MS-PBEl run on Sr-Mg-Cu compound Sr2MgCu (Cmmm, No. 65) finished: mean atomic volume = 32 Å³ per atom
DFT (PBEsol) run on W-Ag-Ga compound WAgGa2 (P4/mmm, No. 123) finished: mean atomic volume = 15 Å³ per atom
DFT (PBEsol) run on TiCu3 (Pmmn), -3% uniaxial strain along [010] finished: mean atomic volume = 12 Å³ per atom
MACE-MPA-0 (machine-learned potential) run on tetragonal PbTiO3 (P4mm), +3% biaxial strain in the (110) plane (remark: doubtful: it relaxed to a cell whose proportions differ from the given one's by over 8%) finished: mean atomic volume = 15 Å³ per atom [lab value: unstrained PbTiO3 (P4mm): volume = 12.66 Å³/atom (90 K, diffraction)]
DFT (PBEsol) run on GeIKO6 (P312, No. 149), uniaxially strained by -1.2% along [1-100] finished: mean atomic volume = 15 Å³ per atom
r2SCAN+SOC run on In4GaP4Sb (Imm2), at 6 GPa finished: mean atomic volume = 24 Å³ per atom
DFT (PBEsol) run on AgAl3Sb2Te2 (P-4m2, No. 115) finished: mean atomic volume = 30 Å³ per atom
SG4 run on AsLa2Te (R-3m, No. 166) finished: mean atomic volume = 30 Å³ per atom
DFT (PBEsol) run on CSi7 (Pmm2, No. 25) finished: mean atomic volume = 17 Å³ per atom
DFT (PBEsol) run on Cu2S3Si (Cmc21, No. 36), uniaxially strained by +1% along [100] finished: mean atomic volume = 17 Å³ per atom
DFT-LDA run on TiNbMo4 (F-43m) finished: mean atomic volume = 16 Å³ per atom
r2SCAN+D3(BJ)+SOC run on Au-In-Sn compound AuInSn (P42/mmc, No. 131) finished: mean atomic volume = 24 Å³ per atom
r2SCANh run on zirconium mercury selenide ZrHgSe2 (R3m, No. 160) finished: mean atomic volume = 29 Å³ per atom
DFT (r2SCAN) run on TaNb2Mo (Immm) finished: mean atomic volume = 17 Å³ per atom
hybrid DFT (HSE06) run on In5P4Sb (Cm, No. 8), uniaxially strained by +2% along [100] finished: mean atomic volume = 28 Å³ per atom
DFT (r2SCAN) run on zirconium cobalt silicide Zr2CoSi2 (C2/m, No. 12), uniaxially strained by -1% along [100] finished: mean atomic volume = 16 Å³ per atom
DFT (r2SCAN) run on lithium magnesium cadmium phosphide Li2MgCdP2 (P-4m2, No. 115) finished: mean atomic volume = 18 Å³ per atom
r2SCAN-L run on barium lanthanum tantalum oxide Ba2LaTaO6 (R-3, No. 148) finished: mean atomic volume = 16 Å³ per atom
MACE-MPA-0 (machine-learned potential) run on Cu2GeS3 (Imm2) finished: mean atomic volume = 19 Å³ per atom
LDA+U run on sodium indium zirconium fluoride NaInZrF6 (P312, No. 149) (remark: doubtful: it relaxed to a cell whose proportions differ from the given one's by over 8%) finished: mean atomic volume = 17 Å³ per atom
DFT (r2SCAN) run on bismuth tantalum oxide BiTaO4 (C2, No. 5) finished: mean atomic volume = 15 Å³ per atom [lab value: BiTaO4 (Pnna): volume = 13.72 Å³/atom (diffraction)]
revPBE0 run on Pb4SnS3TeSe (Imm2) finished: mean atomic volume = 29 Å³ per atom
DFT (PBEsol) run on KLi2PS4 (I-42m, No. 121) finished: mean atomic volume = 21 Å³ per atom
SG4 run on Mg-Y-Al compound MgYAl4 (Immm, No. 71) finished: mean atomic volume = 19 Å³ per atom
HISS run on Fr2Na3I5 (C2/m) finished: mean atomic volume = 45 Å³ per atom
vdW-DF3-opt1 run on Y3RhZn2 (P4/mmm) finished: mean atomic volume = 21 Å³ per atom
hybrid DFT (HSE06) run on high-pressure clinoenstatite (MgSiO3) (C2/c), at 4 GPa finished: mean atomic volume = 10 Å³ per atom [lab value: MgSiO3 (Pbca) at ambient pressure: volume = 10.39 Å³/atom (diffraction)]
DFT (PBEsol) run on Sc-Ni-Ru-Ir compound Sc6NiRu2Ir3 (C2/m, No. 12), uniaxially strained by +3% along [010] finished: mean atomic volume = 16 Å³ per atom
r2SCAN+SOC run on Au2Se3Si (Cc, No. 9) finished: mean atomic volume = 25 Å³ per atom
AM05 run on Zr-Ir compound Zr2Ir (I4/mmm, No. 139) finished: mean atomic volume = 19 Å³ per atom
hybrid DFT (HSE06) run on HfCu4Zn (F-43m) finished: mean atomic volume = 14 Å³ per atom
hybrid DFT (HSE06) run on tungsten titanium zirconium sulfide WTiZr2S8 (C2/m, No. 12) finished: mean atomic volume = 21 Å³ per atom